Computed values

compound; symmetry; system; functional; remark; result; measured
Al₆Ti₇; R-3m; -; r2SCAN+D3(BJ)-ATM; -; near-Fermi-level density of states (DOS, window half-width ≈ 0.4 eV) 0.753 states/eV per atom; -
Ru₆TaTi; Pmm2; -; SevenNet-0 (machine-learned potential); -; ΘD (elastic) 222.0 K; -
AlLiSe₂; Pna2₁; -; M11-L; -; "calculated max. energy gap near EF 3.708 eV; calculated electronic gap between occupied and empty levels 3.708 eV"; band gap = 3.6 eV (powder, optical band gap)
high-pressure clinoenstatite (MgSiO3); C2/c; C substituting for O (4-fold site), 4.17% C; HSE06; -; "a 9.580 Å; b 8.876 Å; length of lattice vector c 5.012 Å; average nearest-neighbor distance at the doped site 1.787 Å; per-atom volume change ΔV/V0 1.952 %"; -
RuV₂; I4/mmm; neutral v_Ru, Ru-rich limit, 27-atom supercell; r2SCAN+D3(BJ)-ATM; -; formation energy E_f 3.41 eV; -
Pt₄S₃Se₇Ti; Cm; -; r2SCAN+D3(BJ); -; "a 12.62 Å; b 3.628 Å; length of lattice vector c 13.59 Å; angle between the a and c axes of the conventional cell 95.42 deg"; -
FrLiO₄W; I-4; neutral Oᵢ, 28-atom supercell; DD-r2SCANH; -; "calculated electronic gap between occupied and empty levels 5.677 eV; M_tot per cell 2 Bohr magnetons; highest spin moment of any atom 1.560 Bohr magnetons"; -
Co₄Ga₃V; -; thin film exposing the (100) face, roughly 8 Å in thickness, corresponding to a {110} face of the cubic parent; LDA; -; "near-Fermi-level density of states (DOS, window half-width ≈ 0.2 eV) 0.682 states/eV per atom; highest spin moment of any atom 0.002 Bohr magnetons"; -
AlCoCu₄Pt; Pm; -; HSE06; doubtful: the cell isn't fully relaxed; calculated electronic band gap 0.00 eV; -
ClH₂Y(11-20) surface; P6/mmm; film thickness 3.8 Å; HSE06; -; calculated electronic band gap 4.04 eV; -
As₂BaLi₄(11-20) surface; R-3m; film thickness 11.1 Å; mBEEF; doubtful: it includes the strain energy of another functional's geometry; surface energy per unit area 0.71 J/m²; -
Pd₃V(111) surface; Pm-3m; film thickness 4.4 Å; r2SCAN+rVV10; -; net magnetic moment μ 0.55 μ_B/atom; -